formula & space group & case & functional & remark & result & measured \\
\hline
rhombohedral GeHfN$_{8}$Si$_{4}$ & No. 160 & - & LDA & - & CBM effective mass 0.37 m_e & - \\
tetragonal AlNdSi & No. 109 & +1.5% biaxial strain in the (001) plane & PBE & - & cell length a 4.319 angstrom; unit-cell parameter c 14.47 angstrom; crystal density 4.904 g/cm^3; average nearest-neighbor distance 2.688 angstrom; distance from aluminum to the closest atom in its first coordination shell 2.422 angstrom; longest Al bond length in the first coordination shell 2.469 angstrom & unstrained AlNdSi (I41md): a = 4.197, c = 14.492 Å (single crystal, 100 K, single-crystal neutron diffraction) \\
trigonal ordered MgS$_{0.5}$Se$_{0.25}$Te$_{0.25}$ & No. 156 & - & r2SCAN & without LO-TO splitting & highest phonon wavenumber at q = 0 (without LO–TO splitting) 392 cm⁻¹ & - \\
CrMnP2 & P-3m1 & - & SCAN & doubtful: it includes the strain energy of another functional's geometry & formation enthalpy -0.4 eV/atom & - \\